DFT results

Compound & Symmetry & Case & experiment & Theory & V/N [Å^3/atom] \\
\hline
CaCN2 (calcium carbodiimide) & R-3m & (0001)-plane biaxial strain: +1% & unstrained CaCN2 (R-3m): volume = 14.54 Å³/atom (diffraction) & SevenNet-0 (machine-learned potential) & 15 \\
NiFe & P4mm & -0.5% biaxial strain in the (001) plane & unstrained NiFe (P4/mmm): volume = 11.49 Å³/atom (diffraction) & PBE & 11 \\